Simulation summary

## Cs6AgAu3I2 (I4mm)
GGA-PBEsol results
hole eff. mass (directional harmonic avg.): 0.331 m_e
modulus of rigidity (Hill average): 7.59 GPa
Hill-averaged Young's modulus: 19.03 GPa
highest phonon frequency at q = 0 for the cell used in the calculation: 78.87 1/cm
formation energy referenced to the P4/mmm phases of Cs<sub>3</sub>Au<sub>2</sub>I and Cs<sub>3</sub>Ag<sub>2</sub>I: 1.230 meV atom⁻¹
Poisson's ratio (Voigt–Reuss–Hill average): 0.253

## monoclinic Ti<sub>3</sub>CN<sub>2</sub> (Cm, monoclinic)
SOGGA11 results
ΔH<sub>f</sub>: -1.01 eV/atom

## trigonal CsK<sub>2</sub>Br<sub>3</sub> (P-3m1, trigonal)
r²SCAN results
ΔH<sub>f</sub>: -2.08 eV/atom

## orthorhombic Sr<sub>2</sub>Ag<sub>2</sub>AsPO<sub>8</sub> (Amm2, orthorhombic), [010] axis strained uniaxially by -2%
HSE results
calculated E<sub>gap</sub>: 3.35 eV

## chalcostibite CuSbS<sub>2</sub>
HSE results
remark: without LO-TO splitting
maximum zone-center phonon frequency (no LO-TO splitting): 349 1/cm
measured: CuSbS2 (orthorhombic chalcostibite, Pnma): highest zone-centre phonon = 332 cm⁻¹ (film, Raman spectroscopy)

## w-BN, [11-20] axis strained uniaxially by +2.4%
GFN1-xTB (tight binding) results
average volume per atom: 6.0 Å3/atom
measured: unstrained BN (F-43m): volume = 5.91 Å³/atom (diffraction)

## GaAl4As4Sb (Imm2)
HSE12 results
calculated min. direct gap: 2.083 eV

## tetragonal ordered NdP<sub>0.5</sub>Sb<sub>0.5</sub> (P4/mmm, tetragonal)
MACE-MPA-0 (machine-learned potential) results
remark: not the ground state
lowest zone-center optical phonon frequency (negative if imaginary): 55.08 1/cm

## trigonal Nb<sub>4</sub>W<sub>5</sub> (P-3m1, trigonal)
GGA-PBEsol results
modulus of rigidity (Hill average): 99.98 GPa
Hill-averaged Young's modulus: 265.4 GPa
elastic modulus C<sub>11</sub>: 385.4 GPa
elastic modulus C<sub>12</sub>: 193.3 GPa
elastic modulus C<sub>13</sub>: 192.5 GPa
elastic modulus C<sub>33</sub>: 373.8 GPa

## monoclinic NbV<sub>5</sub> (C2/m, monoclinic)
PBEsol+DMFT results
maximum dynamically screened moment of a d shell in the paramagnetic state: 0.380 Bohr magnetons
largest instantaneous d-shell magnetic moment: 1.936 Bohr magnetons
quasiparticle mass enhancement factor m*/m<sub>b</sub>: 1.349

## tetragonal MnMg<sub>3</sub>Se<sub>4</sub> (P-42m, tetragonal)
HISS results
average volume per atom: 26.2 Å3/atom

## orthorhombic InGa<sub>2</sub>Al<sub>3</sub>As<sub>6</sub> (Pmm2, orthorhombic)
GGA-PBEsol results
remark: without LO-TO splitting
maximum zone-center phonon frequency (no LO-TO splitting): 367 1/cm

## Sc2CdGa3 (P3m1)
HSE results
calculated E<sub>gap</sub>: 0.00 eV

## tetragonal MgCaTe<sub>2</sub> (P4/mmm, tetragonal)
GGA-PBEsol results
elastic modulus C<sub>44</sub>: 20.82 GPa
Poisson's ratio (Voigt–Reuss–Hill average): 0.245
v<sub>L</sub> (polycrystal): 4.172 km/s
transverse acoustic velocity v<sub>T</sub> in polycrystalline form: 2.425 km/s
Debye characteristic temperature from elastic data: 261.5 K

## RhNi3 (I4/mmm)
r2SCAN+rVV10 results
ΔH<sub>f</sub>: 0.00 eV/atom

## orthorhombic Hf<sub>3</sub>SnO<sub>8</sub> (Immm, orthorhombic)
GGA-PBEsol results
average volume per atom: 12.4 Å3/atom

## orthorhombic Ca<sub>2</sub>AgAu (Amm2, orthorhombic)
r²SCAN results
average volume per atom: 25.9 Å3/atom

## hexagonal Ba<sub>2</sub>Rh (P6<sub>3</sub>mc, hexagonal)
HSE12 results
average DOS within approximately ±0.2 eV of the Fermi level: 0.516 states/eV per atom
modulus of rigidity (Hill average): 5.29 GPa
Hill-averaged Young's modulus: 13.76 GPa
elastic modulus C<sub>11</sub>: 31.77 GPa
elastic modulus C<sub>12</sub>: 12.89 GPa
elastic modulus C<sub>13</sub>: 4.95 GPa

## YCoP2 (I-4m2)
r²SCAN results
lowest zone-center optical phonon frequency (negative if imaginary): 166.3 1/cm

## Cs2K2Cd2Te3Se (C2)
optB88-vdW results
average volume per atom: 39.2 Å3/atom

## Zn4S3Te (I-42m)
r²SCAN results
ΔH<sub>f</sub>: -0.85 eV/atom

## tetragonal Zn<sub>2</sub>GeSiSb<sub>4</sub> (I-42m, tetragonal)
HSE results
ΔH<sub>f</sub>: -0.02 eV/atom

## monoclinic Na<sub>2</sub>MgZrTe<sub>4</sub> (P2/m, monoclinic)
r²SCAN results
hole eff. mass (directional harmonic avg.): 0.331 m_e

## Pd5Ag3 (Cmmm), +1.6% uniaxial strain along [010], other dimensions held
LDA (VWN) results
average DOS within approximately ±0.2 eV of the Fermi level: 0.863 states/eV per atom